DFT results

crystal	symmetry	system	theory	result	experimental value
1T-platinum disulfide	-	pressurized to 3 GPa	r2SCAN+D3(BJ)	lattice parameter along the a axis 3.551 Å; unit-cell parameter c 4.686 Å; volumetric mass density 8.409 g/cm^3; mean nearest-neighbour (NN) spacing 2.379 Å; shortest S–neighbor distance in the first coordination shell 2.379 Å; largest S–ligand distance in the first coordination shell 2.379 Å	PtS2 (CdI2 type, P-3m1) at ambient pressure: a = 3.544, c = 5.029 Å; PtS2 (P-3m1) at ambient pressure: density = 7.66 g/cm³ (298 K)
In1 O3 Sb1	R3c	-	DFT-PBEsol	lattice parameter along the a axis 5.888 Å; unit-cell parameter c 15.00 Å; volumetric mass density 6.295 g/cm^3; mean nearest-neighbour (NN) spacing 2.053 Å	-
magnesium yttrium palladium silicide MgYPdSi$_{2}$	F222	-	DFT (r2SCAN)	lattice parameter along the a axis 5.715 Å; b lattice parameter 5.721 Å; unit-cell parameter c 10.91 Å; volumetric mass density 5.133 g/cm^3; mean nearest-neighbour (NN) spacing 2.564 Å; mean interatomic distance between yttrium and its 16 nearest neighbouring atoms 3.239 Å	-
Ag2 Ge1 Hg1 S1 Se3	Cm	biaxially strained by +1% in the (001) plane	DFT (r2SCAN)	lattice parameter along the a axis 8.324 Å; b lattice parameter 8.383 Å; unit-cell parameter c 7.191 Å; volumetric mass density 6.118 g/cm^3; mean nearest-neighbour (NN) spacing 2.414 Å; shortest Ag–neighbor distance in the first coordination shell 2.494 Å	-
ordered PbSe$_{0.25}$Te$_{0.75}$	P4/mmm	biaxially strained by +3% in the (110) plane	hybrid DFT (HSE06)	lattice parameter along the a axis 4.613 Å; unit-cell parameter c 13.27 Å; volumetric mass density 7.594 g/cm^3; mean nearest-neighbour (NN) spacing 3.202 Å; shortest Pb–neighbor distance in the first coordination shell 3.192 Å; largest Pb–ligand distance in the first coordination shell 3.442 Å	-
lutetium palladium silicide LuPd$_{2}$Si$_{2}$	I4/mmm	-	DFT (r2SCAN)	lattice parameter along the a axis 4.071 Å; unit-cell parameter c 9.958 Å; volumetric mass density 8.936 g/cm^3; mean nearest-neighbour (NN) spacing 2.509 Å	-
intermetallic Ti$_{2}$NiAu	P4mm	-	DFT (r2SCAN)	lattice parameter along the a axis 3.165 Å; unit-cell parameter c 6.026 Å; volumetric mass density 9.665 g/cm^3; mean nearest-neighbour (NN) spacing 2.620 Å; shortest Ti–neighbor distance in the first coordination shell 2.525 Å; largest Ti–ligand distance in the first coordination shell 3.258 Å	-
S5 Se1 Sn3	P31m	biaxially strained by -0.75% in the (0001) plane	r2SCAN+D3(BJ)	lattice parameter along the a axis 6.336 Å; unit-cell parameter c 6.051 Å; volumetric mass density 4.699 g/cm^3; mean nearest-neighbour (NN) spacing 2.571 Å; shortest Sn–neighbor distance in the first coordination shell 2.558 Å; largest Sn–ligand distance in the first coordination shell 2.674 Å	-
CsCl-type rhodium aluminide	-	-	DFT (r2SCAN)	lattice parameter along the a axis 2.978 Å; volumetric mass density 8.168 g/cm^3; mean nearest-neighbour (NN) spacing 2.579 Å	a = 2.98 Å (CsCl type), density = 8.1 g/cm³ (X-ray)
intermetallic LiPtIn$_{2}$	Fm$\bar{3}$m	-	DFT-PBEsol	lattice parameter along the a axis 6.511 Å; volumetric mass density 10.39 g/cm^3; mean nearest-neighbour (NN) spacing 2.819 Å	-
CdSe (cadmium selenide)	R3m	-	hybrid DFT (HSE06)	lattice parameter along the a axis 7.528 Å; b lattice parameter 4.347 Å; unit-cell parameter c 10.93 Å; volumetric mass density 5.479 g/cm^3; mean nearest-neighbour (NN) spacing 2.660 Å; mean interatomic distance between selenium and its 4 nearest neighbouring atoms 2.661 Å	CdSe (cadmoselite (β), P63mc): density = 5.6 g/cm³
intermetallic MoAl$_{5}$	P6$_{3}$22	-	DFT (r2SCAN)	lattice parameter along the a axis 4.870 Å; unit-cell parameter c 8.826 Å; volumetric mass density 4.229 g/cm^3; mean nearest-neighbour (NN) spacing 2.737 Å	a = 4.912, c = 8.86 Å (diffraction); MoAl5 (phase not stated): density = 3.981 g/cm³ (X-ray)
ordered Mg$_{0.5}$Zn$_{0.5}$Te	P$\bar{4}$m2	[001] axis strained uniaxially by -1.2%	DFT (r2SCAN)	lattice parameter along the a axis 4.451 Å; unit-cell parameter c 6.261 Å; volumetric mass density 4.617 g/cm^3; mean nearest-neighbour (NN) spacing 2.696 Å; shortest Te–neighbor distance in the first coordination shell 2.670 Å; largest Te–ligand distance in the first coordination shell 2.773 Å	-
Ge8 Si1 Sn3	P3m1	-	DFT (r2SCAN)	lattice parameter along the a axis 4.145 Å; unit-cell parameter c 20.57 Å; volumetric mass density 5.237 g/cm^3; mean nearest-neighbour (NN) spacing 2.499 Å	-
platinum telluride PtTe	R$\bar{3}$m	[1$\bar{1}$00] axis strained uniaxially by +1.2%	r2SCAN+D3(BJ)	lattice parameter along the a axis 3.986 Å; unit-cell parameter c 20.12 Å; volumetric mass density 11.72 g/cm^3; mean nearest-neighbour (NN) spacing 2.600 Å; shortest Pt–neighbor distance in the first coordination shell 2.600 Å; largest Pt–ligand distance in the first coordination shell 2.730 Å	unstrained PtTe (R-3m): a = 3.953, c = 19.794 Å (single crystal, 200 K, single-crystal X-ray diffraction)
intermetallic Pt$_{3}$Au	P$\bar{6}$m2	-	DFT (r2SCAN)	lattice parameter along the a axis 2.775 Å; unit-cell parameter c 9.509 Å; volumetric mass density 20.48 g/cm^3; mean nearest-neighbour (NN) spacing 2.775 Å	-